We ran PET-MAD-S 1.6 (machine-learned potential) on alpha-molybdenum diboride (P6/mmm, hexagonal) (on the lattice of NbB2) and found that its shear modulus (VRH average) is 115.8 GPa, its Young's modulus (Voigt–Reuss–Hill average) is 280.2 GPa, its elastic stiffness coefficient c11 is 369.3 GPa, its elastic stiffness coefficient c12 is 44.66 GPa, its elastic stiffness coefficient c13 is 101.8 GPa and its elastic stiffness coefficient c33 is 227.7 GPa. In experiments on unstrained MoB2 (phase not stated), the Young's modulus is 569 GPa. When GaBNP (P3m1) is calculated with HSE06@PBE, the calculated bandgap is 1.4 eV. We ran PBEsol on chalcopyrite CGSe (I-42d, tetragonal) and found that its cell volume per atom is 22 Å^3/atom. Experiment gives CuGaSe2 (I-42d) a volume of 21.76 Å³/atom (293 K, diffraction). When LuNi₂Ga₂ (I4/mmm, tetragonal) is calculated with PBEsol, the D(E) averaged from about 0.2 eV below to about 0.2 eV above EF is 0.742 states/eV per atom.